First-principles data

(100)-oriented Ag2 Cu1 In1 surface (I-4m2), 4.0 Å thick layer by PBE+D3(BJ) → theoretical band gap 0.0 eV
Hf3S5Se (R3), sheet, 3 layers by DFT-LDA → theoretical band gap 0.9 eV [expt.: bulk Hf3S5Se (alloy, P-3m1): band gap 1.73 eV (300 K, optical absorption edge)]
(100)-oriented Ge1 N2 O1 Si1 surface (P21), 14.4 Å thick layer by HSEsol → theoretical band gap 4.5 eV
Mg2ZnCl6 (C2/m) by HSE06@PBE → theoretical band gap 6.1 eV
(110)-oriented ordered Ge0.5Si0.5O2 surface (I41md), 8.6 Å thick layer by PBE+D3 → theoretical band gap 3.0 eV
MgCdTe2 (R3m) by HSE06@PBE → theoretical band gap 2.0 eV
Ga2NP (R3m), (11-20) surface, 7.0 Å film by DFT (PBEsol) → theoretical band gap 1.0 eV
AlInPO5 (P1) by HSE06@PBE → theoretical band gap 4.1 eV
(11-20)-oriented As1 In4 N1 P2 surface (R3m), 10.1 Å thick layer by DFT (PBEsol) → theoretical band gap 0.5 eV
PbPTe3 (R-3) by rSCAN → theoretical band gap 1.1 eV
C1 Ge2 O2 (I-4m2), freestanding sheet, 3L by HSE06@PBE → theoretical band gap 2.8 eV
(010)-oriented Hf1 Pt1 Si1 surface (Pnma), 3.9 Å thick layer by DFT-LDA → theoretical band gap 0.0 eV
Al1 Ga2 N4 Y1 (R-3m) by r2SCAN meta-GGA → theoretical band gap 1.5 eV
Nb2O5 (Pmmn), (010) surface, 6.4 Å film by DFT-LDA → theoretical band gap 1.6 eV [expt.: bulk Nb2O5 (phase not stated): band gap 3.48 eV]
As1 Br1 Ta1 (R3m), freestanding sheet, 3L by DFT-LDA → theoretical band gap 0.0 eV
alpha-ZrNI (Pmmn), freestanding sheet, layer number N = 1 by r²SCAN+D3(BJ) → theoretical band gap 1.8 eV
(10-10)-oriented Cd1 Sn2 Te3 surface (P-3m1), 3.9 Å thick layer by DFT (PBE) → theoretical band gap 0.4 eV
Cd1 Se3 Zn2 (Imm2) by DFT (PBE) → theoretical band gap 0.8 eV
3R-MoSSe, freestanding sheet, 3L by HSEsol → theoretical band gap 0.9 eV [expt.: MoSSe (P3m1): optical gap 1.68 eV (film, 1 layer, photoluminescence)]
(111)-oriented cubic Ag2O surface, 8.3 Å thick layer by DFT (PBE) → theoretical band gap 0.5 eV [expt.: bulk Ag2O (Pn-3m): band gap 1.2 eV (approximate value)]
Co1 Fe1 Ni2 (Pmmm) by DFT (PBE) → theoretical band gap 0.0 eV
Fe3Co2 (I4/mmm), (001) surface, 14.1 Å film by DFT (PBEsol) → theoretical band gap 0.0 eV
cotunnite PbF2 by HSE06@PBE → theoretical band gap 5.7 eV [expt.: PbF2 (CaF2 type, Fm-3m): band gap 5.0 eV (approximate)]
Si2N2O (Cmc21) by HSE06@PBE → theoretical band gap 6.6 eV
Bi1 In1 Se2 Te1 (R3m) by HSE06 hybrid DFT → theoretical band gap 0.7 eV
Bi1 K1 Mg1, (100)-oriented film, ~7 Å thick, indexed on the ordered crystal's axes, outermost K replaced by Hg by r2SCAN meta-GGA → theoretical band gap 0.0 eV
C1 Hf1, (001)-oriented film, ca. 9 Å thick, outermost hafnium exchanged for niobium by RPBE → theoretical band gap 0.0 eV
SnHgSe2 (Cm) by HSE06@PBE → theoretical band gap 0.5 eV
AgGaSeTe (P3m1), (11-20) surface, 7.7 Å film by DFT (PBEsol) (remark: doubtful: the cells may differ in a second way, such as a distortion that only some of them made, so their differences needn't come from the stated change) → theoretical band gap 1.0 eV
N4 O1 S1 Ti4 (Cm) by HSE03 → theoretical band gap 2.6 eV
AgPS3 (C2/m), (110) surface, 22.6 Å film by DFT (PBE) → theoretical band gap 1.4 eV
bcc Fe (Im-3m), (111) surface, 5.6 Å film by AM05 → theoretical band gap 0.0 eV [expt.: bulk Fe (Im-3m): band gap 0 eV (a metal, no gap)]